Simulation summary

| compound | space group | case | theory | remark | result | experiment |
|---|---|---|---|---|---|---|
| carobbiite (potassium fluoride) | - | uniaxial strain ∥ [001]: +2% | PBE+D3(BJ) | without LO-TO splitting | highest Γ-point phonon frequency 188 cm-1 | unstrained KF (Fm-3m): highest zone-centre phonon 185.8 cm⁻¹ |
| CrWN2 | #187 | - | PBE | - | electronic DOS in a window of about ±0.2 eV centered on the Fermi energy 0.743 states/eV per atom; mean Fermi velocity ⟨vF⟩ 2.475 10⁵ m/s; spin polarization around the Fermi energy 55.91 %; largest atomic spin magnetic moment 1.359 μ_B | - |
| Na2H2OTe | #6 | uniaxial strain ∥ [010]: -1% | PBEsol | - | a-axis length 4.559 Å; b-axis length 4.636 Å; c-axis lattice parameter 4.988 Å; volumetric mass density 3.018 g/cm^3; nearest-neighbor distance averaged over all atoms 1.664 Å; d_min(Na–first shell) 2.310 Å | - |
| CdZnSe2 | P-4m2 | - | r2SCAN | without LO-TO splitting | highest Γ-point phonon frequency 196 cm-1 | - |
| Ga8P3NAs4 | R3m | - | PBEsol | doubtful | second-order elastic constant C44 41.25 GPa; polycrystalline Poisson's ratio ν (Hill average) 0.252; calculated Vickers hardness (empirical relation) 7.189 GPa; vL (polycrystal) 5.369 km/s; transverse wave speed cT in a polycrystalline solid 3.092 km/s; elastic-constant Debye temperature TD 376.0 K | - |
| Fe3CoB2 | Fmm2 | - | PBE | doubtful: it includes the strain energy of another functional's geometry | formation energy -0.3 eV/atom | - |
| GeBiSbSe4 | - | atomically thin sheet | PBEsol | doubtful | work function 5.6 eV | - |
| SrV7O12 | R-3 | - | PBE+U | - | largest atomic spin magnetic moment 1.970 μ_B | - |